Simulation summary

UBiTe (P4/nmm) by PBEsol+SOC → net magnetic moment μ 0.7 μB/atom [experiment: saturation moment per atom = 0.7333 μB (single crystal, along c, 2 K, VSM magnetisation against field)]
Zr$_{3}$NbFe$_{2}$ (#123) by PBEsol → electronic DOS in a window of about ±0.2 eV centered on the Fermi energy 0.781 states/eV per atom, G$_{Hill}$ 51.66 GPa, Young's modulus E in the Hill approximation 139.5 GPa, C$_{11}$ 258.1 GPa, C$_{12}$ 111.2 GPa, C$_{13}$ 114.7 GPa
MnFe$_{2}$Pt$_{2}$Pd$_{5}$ (#99), -1.6% biaxial strain in the (001) plane by LDA → electronic DOS in a window of about ±0.2 eV centered on the Fermi energy 1.059 states/eV per atom, spin polarization near the Fermi level -23.24 %, largest local spin magnetic moment μ$_{spin}$ 3.709 μ_B
TaNb4 (I4/m) by PBEsol → computed bandgap 0.0 eV
PtFe$_{6}$Ni$_{7}$ (#123), at 1.5 GPa by BEEF-vdW (remark: doubtful: the average over energy may be far from the value at the Fermi level itself, and can even change the other way) → electronic DOS in a window of about ±0.4 eV centered on the Fermi energy 0.861 states/eV per atom
TiCo$_{4}$Pt (#216), -1.5% biaxial strain in the (111) plane by r2SCAN+rVV10 (remark: doubtful) → electronic DOS in a window of about ±0.2 eV centered on the Fermi energy 1.091 states/eV per atom, spin polarization near the Fermi level -57.80 %, largest local spin magnetic moment μ$_{spin}$ 1.863 μ_B, m$_{L}$ (most magnetic element) 0.044 μ_B, E$_{strained}$ − E$_{unstrained}$ 6.122 meV atom⁻¹, mean biaxial stress (tension positive) -5.564 GPa
Cu$_{3}$AsTe$_{4}$ (#31), +0.75% biaxial strain in the (001) plane by PBEsol → atomic volume 26 Å³/atom
C5H11NO5 (Cc), at 2 GPa by r2SCAN+D3(BJ) → atomic volume 7 Å³/atom [experiment: C5H11NO5 (Cc) at ambient pressure: volume = 8.36 Å³/atom (122 K, diffraction)]
Tl2SCl4Br2 (I4/mmm) by r2SCAN → heat of formation -0.6 eV atom⁻¹
Cu6Si2O7 (C2/m) by MACE-MPA-0 (machine-learned potential) → atomic volume 12 Å³/atom
C$_{8}$H$_{26}$Al$_{2}$N$_{4}$ (#2), at 4.5 GPa by r2SCAN+D3(BJ) → conduction-band effective mass 1.38 m_e
PbSrPBr (R3m), +1.5% uniaxial strain along [1-100] by r2SCAN → harmonic mean of the directional hole effective masses 0.838 m_e